InAl2AsSb2 (P3m1) / PET-OMAD-S (machine-learned potential) / compression modulus: 50 GPa
CaZn3O4 (R3m) / PBE / electron effective mass: 0.21 m_0
KYGa2Sb2 (Pmm2), at 1.5 GPa / PBE / cell length a: 4.055 Å / b: 4.265 Å / unit-cell parameter c: 9.707 Å / theoretical density: 5.054 g/cm^3 / average nearest-neighbor distance: 2.877 Å / shortest bond length from Ga to its first coordination sphere: 2.592 Å
PdNiGe2 (Pmn21), +1.5% [001] uniaxial strain / PBEsol / d_max from Ni to its first coordination shell: 2.947 Å / mean lateral strain ε_lat: -0.573 %
Ga6Se5S, two-dimensional (2D) nanosheet / PBE0@PBE / theoretical Eg^dir: 3.921 eV
ordered Sc0.5Ga0.5N (P3m1), ε_biax = +1% in the (11-20) plane / PBE / theoretical bandgap: 2.01 eV
willemite-II Si3N4 / LDA / relative total energy (P63/m phase taken as zero): 69.21 meV atom⁻¹
SnBr2 (Pnma) / vdW-DF-C09 / orientationally averaged effective hole mass (harmonic average): 0.574 m_0
WMo2ReS8, two-dimensional (2D) nanosheet / PBE / D(E) averaged from about 0.2 eV below to about 0.2 eV above EF: 0.374 states/eV per atom
NiCu (Pm-3m), at 12 gigapascals / r²SCAN / mean magnitude of the group velocity on the Fermi surface: 2.335 10⁵ m/s / largest local spin magnetic moment μ_spin: 0.253 μB
MnS (R-3m), ε_biax = -2.4% in the (0001) plane / PBEsol / largest local spin magnetic moment μ_spin: 3.884 μB / strain energy Es: 8.689 meV atom⁻¹ / average of the two in-plane principal stresses (tension taken as positive): -3.353 GPa [experimental value: unstrained MnS (α, Fm-3m): ordered moment 5 μB (for Mn, low temperature, neutron diffraction)]
CuAu-ordered CuInS2, -2% [100] uniaxial strain / PBE (remark: without LO-TO splitting) / highest Γ-point phonon frequency: 293 1/cm [experimental value: unstrained CuInS2 (I-42d): highest zone-centre phonon 328 cm⁻¹ (infrared spectroscopy)]